Simulation summary

Within HSE, the Ru_V defect in scheelite-type YVO4 (1 out of 4) (remark: doubtful) is found to have a calculated maximum bandgap in the neighbourhood of the Fermi energy of 2.071 eV. Experiment gives undoped YVO4 (I41/amd) a band gap of 3.8 eV.

The Cd_Li defect in Li2O (Fm-3m) (3.85% Cd substitution) was studied in GW (G0W0 from r2SCAN) (remark: doubtful: the cells may differ in a second way, such as a distortion that only some of them made, so their differences needn't come from the stated change), where its calculated maximum bandgap in the neighbourhood of the Fermi energy equals 2.776 eV and its calculated energy separation between the highest filled and lowest empty states equals 1.911 eV. Experiment gives undoped Li2O (Fm-3m) a band gap of 8.0 eV (single crystal).

The Sc_Lu defect (site 4 of 4) in Lu4Zr3O12 (P1) (12.5% Sc substitution) was studied in LC-ωPBE+SOC, where its calculated maximum bandgap in the neighbourhood of the Fermi energy equals 11.51 eV and its calculated energy separation between the highest filled and lowest empty states equals 11.51 eV.

Within SCAN+rVV10, the Nb_Mg defect in chalcopyrite MgGeAs2 (1 out of 10) is found to have a calculated maximum bandgap in the neighbourhood of the Fermi energy of 0.424 eV and a calculated energy separation between the highest filled and lowest empty states of 0.202 eV.

Within HSE, a neutral Cd vacancy (site 4 of 4) in Cd4HgZnTe6 (Cm) (36-atom cell) is found to have a calculated maximum bandgap in the neighbourhood of the Fermi energy of 1.212 eV and a calculated energy separation between the highest filled and lowest empty states of 0.000 eV.

Within r2SCAN+D3(BJ), Cd4HgTe5 (Cm) is found to have a calculated maximum bandgap in the neighbourhood of the Fermi energy of 0.840 eV and a calculated energy separation between the highest filled and lowest empty states of 0.840 eV. Measurements on Cd4HgTe5 (alloy, F-43m) find a band gap of 1.05 eV (300 K, optical transmission).

Within r2SCAN+D4, InAlPSb (P1) is found to have a calculated maximum bandgap in the neighbourhood of the Fermi energy of 0.406 eV and a calculated energy separation between the highest filled and lowest empty states of 0.406 eV.

A neutral Zn-on-Cd antisite (site 2 of 2) in CdZnSeTe (I212121) (32-atom cell) was studied in DD-r2SCANH, where its calculated maximum bandgap in the neighbourhood of the Fermi energy equals 1.802 eV and its calculated energy separation between the highest filled and lowest empty states equals 1.802 eV.

Within r²SCAN, the Pb_Al defect in Cs2LiAlCl6 (Fm-3m) (1 out of 4) is found to have a calculated maximum bandgap in the neighbourhood of the Fermi energy of 4.519 eV and a calculated energy separation between the highest filled and lowest empty states of 0.272 eV.

Within rev-vdW-DF2, S substituting for O in CsO (Cmce) (1 in 16) is found to have a calculated maximum bandgap in the neighbourhood of the Fermi energy of 1.558 eV and a calculated energy separation between the highest filled and lowest empty states of 1.558 eV.

Within HSE, the Cd_Ag defect in Rb3KAg2P2 (Pm) (1 out of 8) is found to have a calculated maximum bandgap in the neighbourhood of the Fermi energy of 1.502 eV and a calculated energy separation between the highest filled and lowest empty states of 0.000 eV.

The Ru_Hf defect in HfGeO4 (I41/a) (25% Ru substitution) was studied in DSH, where its calculated maximum bandgap in the neighbourhood of the Fermi energy equals 3.858 eV, its calculated energy separation between the highest filled and lowest empty states equals 3.858 eV and its net spin magnetic moment per cell equals 2 μ_B.

BeHg2Te3 (P3m1) was studied in HSE (remark: doubtful), where its calculated maximum bandgap in the neighbourhood of the Fermi energy equals 0.488 eV.

Within GGA-PBEsol, Zn substituting for Mg in MgPb2SnS4 (P-1) (1 in 4) is found to have a calculated maximum bandgap in the neighbourhood of the Fermi energy of 0.510 eV and a calculated energy separation between the highest filled and lowest empty states of 0.510 eV.

Within B3LYP, the Pb_Li defect in LiMnO2 (Fddd) (1 out of 8) is found to have a calculated maximum bandgap in the neighbourhood of the Fermi energy of 2.388 eV, a calculated energy separation between the highest filled and lowest empty states of 2.388 eV, a net spin magnetic moment per cell of 1 μ_B and a max. atomic spin moment ms of 4.383 μ_B.

The Se_S defect in TeS2 (C2) (1 out of 16) was studied in rev-vdW-DF2, where its calculated maximum bandgap in the neighbourhood of the Fermi energy equals 0.925 eV and its calculated energy separation between the highest filled and lowest empty states equals 0.925 eV.

Within rev-vdW-DF2, Sb6S2Se4Te3 (P1) is found to have a calculated maximum bandgap in the neighbourhood of the Fermi energy of 0.232 eV and a calculated energy separation between the highest filled and lowest empty states of 0.232 eV.

Within v2-sregTM, In3Ga3P5As (Pm) is found to have a calculated maximum bandgap in the neighbourhood of the Fermi energy of 0.712 eV and a calculated energy separation between the highest filled and lowest empty states of 0.712 eV.

Ge6SSe4Te (P3m1) was studied in PBE0, where its calculated maximum bandgap in the neighbourhood of the Fermi energy equals 1.084 eV and its calculated energy separation between the highest filled and lowest empty states equals 1.084 eV.

Within r²SCAN, KH4MnO2Cl3 (P-1) is found to have a calculated maximum bandgap in the neighbourhood of the Fermi energy of 3.582 eV and a calculated energy separation between the highest filled and lowest empty states of 3.582 eV.

Within HSE, InGa5Sb6 (R3) is found to have a calculated maximum bandgap in the neighbourhood of the Fermi energy of 0.501 eV and a calculated energy separation between the highest filled and lowest empty states of 0.501 eV.

Within HSE, Sc2S3 (Fddd) is found to have a calculated maximum bandgap in the neighbourhood of the Fermi energy of 2.001 eV and a calculated energy separation between the highest filled and lowest empty states of 2.001 eV. Experiment gives Sc2S3 (Fddd) a band gap of 2.8 eV.

The V_O^{0} defect (site 3 of 3) in Fe2P2O7 (C2/m) (periodic cell with 33 atoms) was studied in SCAN0 (remark: doubtful: the run may have ended in a false, metastable or unconverged electronic or spin state), where its calculated maximum bandgap in the neighbourhood of the Fermi energy equals 4.472 eV, its calculated energy separation between the highest filled and lowest empty states equals 4.472 eV and its max. atomic spin moment ms equals 3.732 μ_B.

Within HSE, the Se_S defect in CsRbS2 (Imm2) (12.5% Se substitution) is found to have a calculated maximum bandgap in the neighbourhood of the Fermi energy of 2.653 eV and a calculated energy separation between the highest filled and lowest empty states of 2.653 eV.